Q: What does AM05 give for La$_{2}$Co$_{3}$AgSi$_{4}$ (space group C222, orthorhombic)?
A: The total magnetic moment per atom is 0.23 μB/atom.

Q: What does DFT-LDA give for LaPdMnGe$_{2}$ (space group I$\bar{4}$m2, tetragonal) (-1% biaxial strain in the (110) plane)?
A: The total magnetic moment per atom is 0.72 μB/atom.

Task: estimate the DFT-LDA result for LiMn$_{3}$S$_{4}$F$_{2}$ (space group P$\bar{3}$m1, trigonal).
Answer: total magnetic moment per atom 1.19 μB/atom

Q: What does r2SCAN meta-GGA give for Ba$_{3}$CaFe$_{2}$Se$_{9}$ (space group P3m1, trigonal) (remark: not the ground state)?
A: The total magnetic moment per atom is 0.00 μB/atom.

Q: What does PBEsol+SOC give for hexagonal DyAu₃Ga₂ (space group P6/mmm, No. 191)?
A: The total magnetic moment per atom is 0.75 μB/atom.

Task: estimate the AM05 result for FeMo$_{2}$Mn (space group F$\bar{4}$3m, cubic).
Answer: total magnetic moment per atom 0.78 μB/atom

Task: estimate the GGA-PBEsol result for YFe$_{2}$GeSi (space group I4mm, tetragonal) (+1.5% biaxial strain in the (001) plane).
Answer: total magnetic moment per atom 0.00 μB/atom

Q: What does HSE06 hybrid DFT give for manganese aluminum (space group Pm$\bar{3}$m, cubic) (+1.6% biaxial strain in the (110) plane, other dimensions held)?
A: The total magnetic moment per atom is 1.84 μB/atom.

Task: estimate the r²SCANh result for GdTaO4 (space group P2/c).
Answer: total magnetic moment per atom 1.17 μB/atom
Experimentally, GdTaO4 (C2/c) has a saturation moment per atom of 1.147 μB (powder, saturating magnetisation at 2 K and 9 T).

Task: estimate the PBEsol+SOC result for MnIrRhSn (space group Pmmm) (remark: not the ground state).
Answer: total magnetic moment per atom 1.07 μB/atom

Q: What does GGA-PBEsol give for Co$_{2}$Pt$_{2}$IrAl (space group P4mm, tetragonal) (on the lattice of Co2Pt2NiAl)?
A: The total magnetic moment per atom is 0.53 μB/atom.

Q: What does r2SCAN meta-GGA give for Al$_{3}$W$_{2}$V (space group P4/mmm, tetragonal) (on the lattice of Ta3W2V)?
A: The total magnetic moment per atom is 0.56 μB/atom.

Q: What does HSE06 hybrid DFT give for HfCo2Ga (space group Fm-3m) (-3% uniaxial strain along [111])?
A: The total magnetic moment per atom is 0.70 μB/atom.
In the lab, unstrained HfCo2Ga (Fm-3m) shows a saturation moment per atom of 0.15 μB.

Task: estimate the PBEsol+SOC result for spinel MgV$_{2}$O$_{4}$ (space group Fd$\bar{3}$m, cubic) (remark: not the ground state).
Answer: total magnetic moment per atom 0.55 μB/atom

Q: What does TM give for W5Fe (space group P4/mmm)?
A: The total magnetic moment per atom is 0.37 μB/atom.

Q: What does mBEEF give for La2CoNiO6 (space group R-3) (+3.6% shear strain between [11-20] and [1-100])?
A: The total magnetic moment per atom is 0.30 μB/atom.

Q: What does GGA-PBEsol give for Fe$_{6}$MnPdB$_{4}$ (space group Amm2, orthorhombic)?
A: The total magnetic moment per atom is 0.99 μB/atom.

Task: estimate the PBEsol+SOC result for MoFe$_{4}$ (space group I4/m, tetragonal).
Answer: total magnetic moment per atom 1.68 μB/atom

Q: What does GGA-PBEsol give for Sr2YFeO6 (space group Fm-3m) (remark: not the ground state)?
A: The total magnetic moment per atom is 0.30 μB/atom.

Task: estimate the PBEsol+SOC result for Na$_{2}$RuClBr$_{5}$ (space group I4mm, tetragonal).
Answer: total magnetic moment per atom 0.22 μB/atom

Task: estimate the r2SCAN meta-GGA result for MgMnO2 (space group P4/mmm) (remark: not the ground state).
Answer: total magnetic moment per atom 1.25 μB/atom

Task: estimate the DFT-LDA result for VPtTe$_{4}$ (space group P$\bar{3}$m1, trigonal).
Answer: total magnetic moment per atom 0.25 μB/atom

Q: What does WC give for MnFeZn2 (space group Fm-3m)?
A: The total magnetic moment per atom is 1.27 μB/atom.

Q: What does SCAN+rVV10 give for MgVI4 (space group R-3m) (+1.2% uniaxial strain along [11-20])?
A: The total magnetic moment per atom is 0.50 μB/atom.

Q: What does r²SCAN+D3(BJ) give for PtNO2F6 (space group Cmmm) (at 1 GPa)?
A: The total magnetic moment per atom is 0.10 μB/atom.

Task: estimate the HSE06 hybrid DFT result for MnAlF$_{5}$ (space group Immm, orthorhombic) (+2.4% biaxial strain in the (100) plane, other dimensions held).
Answer: total magnetic moment per atom 0.71 μB/atom

Task: estimate the GGA-PBEsol result for CaEuSn4 (space group P2/m).
Answer: total magnetic moment per atom 1.17 μB/atom

Task: estimate the HSE06 hybrid DFT result for L21 Co$_{2}$FeAl (-1.5% uniaxial strain along [111]).
Answer: total magnetic moment per atom 1.25 μB/atom
Measurements on unstrained Co2FeAl (Fm-3m) find a saturation moment per atom of 1.32 μB (low temperature compared to Tc, SQUID magnetometry).

Q: What does GGA-PBEsol give for TiCrNiAl (space group F$\bar{4}$3m, cubic) (-2.4% uniaxial strain along [001])?
A: The total magnetic moment per atom is 0.28 μB/atom.

Q: What does r2SCAN meta-GGA give for LiRuBr$_{4}$ (space group I$\bar{4}$, tetragonal) (remark: doubtful: a missing or small moment may come from starting with too little spin, or none)?
A: The total magnetic moment per atom is 0.17 μB/atom.

Task: estimate the rSCAN result for YTiS (space group P4/nmm, tetragonal).
Answer: total magnetic moment per atom 0.28 μB/atom

Task: estimate the GGA-PBEsol result for Cs2KMoBrF5 (space group I4mm) (-3% biaxial strain in the (001) plane).
Answer: total magnetic moment per atom 0.30 μB/atom